Calculated properties

crystal & symmetry & case & functional & remark & volume [A^3/atom] & lab value \\
\hline
Pu$_{2}$Co & P-62m, no. 189 & +2.4% biaxial strain in the (0001) plane & CHGNet 0.3.0 (machine-learned potential) & - & 21.1 & - \\
V$_{5}$Se$_{4}$ & I4/m, no. 87 & +1.5% uniaxial strain along [100] & r²SCAN & - & 16.0 & - \\
Pb$_{4}$CdSe$_{5}$ & Immm, no. 71 & - & GGA-PBEsol & - & 27.2 & - \\
TaTe$_{2}$ & P-6m2, no. 187 & - & r2SCAN+D3(BJ) & - & 26.9 & TaTe2 (C2/m): volume = 26.32 Å³/atom (diffraction) \\
NbNi$_{2}$Al$_{8}$ & Immm, no. 71 & +3% biaxial strain in the (100) plane & r2SCAN+rVV10 & - & 15.2 & - \\
Ta$_{5}$WMn$_{4}$ & P4/mmm, no. 123 & at 12 GPa & HSE & - & 14.1 & - \\
Pb4ZnSe5 & R-3m & - & GGA-PBEsol & - & 26.2 & - \\
HfSe2 & P63/mmc & - & r2SCAN+D3(BJ) & - & 25.1 & - \\
BaAl$_{4}$ & I4/mmm, no. 139 & - & SCAN & - & 23.4 & - \\
CrMo2Si2C5 & P3m1 & - & LDA & - & 11.1 & - \\
AlSb & Cmcm, no. 63 & - & SG4 & - & 22.4 & AlSb (F-43m): volume = 28.86 Å³/atom (diffraction) \\
GaPO$_{4}$ & C2/m, no. 12 & - & CHGNet 0.3.0+D3(BJ) (machine-learned potential) & - & 11.2 & GaPO4 (P3121): volume = 12.60 Å³/atom (173 K, diffraction) \\
half-Heusler MgCuSb & - & -1.5% biaxial strain in the (001) plane & r²SCAN & - & 19.4 & unstrained MgCuSb (F-43m): volume = 19.55 Å³/atom (diffraction) \\
Ba$_{8}$Cu$_{3}$Au$_{3}$Zn$_{2}$ & P1, no. 1 & - & SevenNet-l3i5 (machine-learned potential) & - & 34.3 & - \\
C$_{5}$FeO$_{5}$ & C2/c, no. 15 & at 4 GPa & r2SCAN+D3(BJ) & - & 12.5 & C5FeO5 (C2/c) at ambient pressure: volume = 16.01 Å³/atom (diffraction) \\
La$_{2}$Ru$_{3}$CoAl$_{4}$ & P-4m2, no. 115 & - & HSE12s & - & 18.6 & - \\
CoPt$_{6}$Fe$_{5}$ & Cmmm, no. 65 & at 10 GPa & GGA-PBEsol & - & 12.8 & - \\
Au$_{3}$Ag$_{7}$ & C2/m, no. 12 & - & PET-OMAD-S (machine-learned potential) & - & 16.7 & - \\
Ir$_{7}$Mn$_{2}$ & P-31m, no. 162 & - & GGA-PBEsol & not the ground state & 13.4 & - \\
V$_{8}$Ta & I4/mmm, no. 139 & - & r²SCAN & - & 13.9 & - \\
Hf$_{2}$TiPd$_{4}$P$_{4}$ & Pm, no. 6 & - & GGA-PBEsol & - & 15.7 & - \\
CsAlTe$_{2}$ & Immm, no. 71 & at 6 GPa & MACE-MPA-0 (machine-learned potential) & - & 32.9 & - \\
CoPt$_{7}$Si$_{2}$ & I4/mmm, no. 139 & - & GGA-PBEsol & - & 14.9 & - \\
PbZn$_{5}$Te$_{6}$ & P3m1, no. 156 & - & SevenNet-l3i5 (machine-learned potential) & - & 31.9 & - \\
SrCaAg$_{2}$F$_{8}$ & I422, no. 97 & - & r²SCAN & - & 14.6 & - \\
Ti6W5Rh & Immm & - & GGA-PBEsol & - & 15.3 & - \\
Y$_{4}$PSe$_{2}$Te & P2/m, no. 10 & - & GGA-PBEsol & - & 24.2 & - \\
Zn7Cu & Fmmm & -3% biaxial strain in the (010) plane & HSE & - & 14.4 & - \\
NbTi$_{4}$Mo$_{5}$ & P4/mmm, no. 123 & - & GAM & - & 16.1 & - \\
TiAlB$_{4}$ & P6/mmm, no. 191 & +1.5% biaxial strain in the (11-20) plane & CHGNet 0.3.0 (machine-learned potential) & - & 8.7 & - \\
Ti$_{2}$Pt$_{3}$ & Immm, no. 71 & - & PET-MAD-S 1.6 (machine-learned potential) & - & 15.4 & - \\
Cu$_{4}$In$_{3}$Sn$_{3}$ & P3m1, no. 156 & - & MACE-MPA-0 (machine-learned potential) & - & 21.1 & - \\